DFT results

Compound; Symmetry; System; Functional; Remark; Result; experiment
ordered Al2.5In0.5NP2; Pm; -; TPSS; -; m_e* 0.22 m0; -
Ta2Mo2CN; I-4m2; (100) surface, 4.3 Å film; GGA-PBE; -; calculated band gap E_g 0.0 eV; -
Mg2ZnO3; I4/mmm; (001) slab, 19.0 Å film; GGA-PBE; -; EA 2.2 eV; -
ordered ZnS0.5Se0.5; P-4m2; neutral Zn self-interstitial (Zn_i), 32-atom cell, from the pure elements; MACE-MPA-0+D3(BJ) (machine-learned potential); -; E_form 2.1 eV; -
PtRuPd2Ni2Si3; Amm2; -; GGA-PBE; -; calculated band gap E_g 0.0 eV; -
ordered Ba0.5Sr0.5O10; P422; -; MACE-MPA-0 (machine-learned potential); doubtful: it includes the strain energy of another functional's geometry; heat of formation -0.6 eV/atom; -
YSc4N5; C2/m; (100) slab, 18.8 Å film; GGA-PBE; -; calculated band gap E_g 0.3 eV; -
InAl2P2As; P3m1; -; GGA-PBEsol; -; heat of formation -0.4 eV/atom; -
ordered Sn0.3Ge0.3Si0.4; Cm; neutral vacant Sn site (Va_Sn) (next to 4 Si), 30-atom cell; GGA-PBEsol; -; "mean radial shift ⟨Δr⟩ of the defect's first neighbours (negative if inward) -0.788 Å; maximum change in position of a host atom 2.526 Å"; -
CdSnSi2O6; C2/c; -; HSE06@PBE; -; calculated band gap E_g 4.1 eV; -
ordered ZnS0.6Se0.4; R3m; (11-20) slab, 5.9 Å film; PET-MAD-S 1.6 (machine-learned potential); -; γ_surf 0.5 J m-2; -
La2CoIn8; P4/mmm; -; SCAN; -; DOS within ~0.4 eV of E_F 0.441 states/eV per atom; -
ordered Hf0.5Zr0.25Ti0.25N; Pmm2; -; GGA-PBE; -; "length of lattice vector a 3.187 Å; cell length b 4.496 Å; lattice constant c 6.358 Å"; -
Hg2ZnS2Se; P3m1; -; PBEsol+D3(BJ); doubtful: it includes the strain energy of another functional's geometry; heat of formation -0.3 eV/atom; -
TaWMo2Si8; Cmm2; (010) slab, 11.8 Å film; GGA-PBEsol; -; "average nearest-neighbour interatomic distance 2.543 Å; slab thickness between the outermost nuclei 10.44 Å; separation of the closest pair of atoms 2.484 Å"; -
TiNiSi; F-43m; -; MACE-MPA-0+D3(BJ) (machine-learned potential); -; atomic volume 14 A^3/atom; TiNiSi (Pnma): volume 13.19 Å³/atom (diffraction)
Ti2MnOs; Fm-3m; -; DFT-LDA; -; DOS within ~0.4 eV of E_F 0.736 states/eV per atom; -
2H-AlP; -; (10-10) slab, 13.3 Å film; HSE06@PBE; -; EA 3.7 eV; -
YLuAsBi; R3m; (11-20) slab, 4.2 Å film; GGA-PBEsol; -; valence band maximum below the vacuum level 4.4 eV; -
TiW2; P-3m1; -; GGA-PBEsol; -; "length of lattice vector a 4.437 Å; lattice constant c 2.747 Å; ρ 14.74 g/cm^3; average nearest-neighbour interatomic distance 2.708 Å; separation of the closest pair of atoms 2.695 Å"; -
Tl4HF3; -; 2D sheet; GGA-PBE; doubtful; valence band maximum below the vacuum level 4.3 eV; -
ordered CdS0.8Se0.2; Imm2; (100) slab, 8.3 Å film; r²SCAN; -; calculated minimum direct band gap 2.026 eV; -
InAl2Sb3; P3m1; -; r²SCAN; -; "length of lattice vector a 4.457 Å; lattice constant c 10.93 Å; ρ 4.715 g/cm^3; average nearest-neighbour interatomic distance 2.698 Å; separation of the closest pair of atoms 2.665 Å"; -
HAlO2; Cmc21; 2D sheet, 2 layers; PBE+D3; -; cleaving energy 1.2 J m-2; -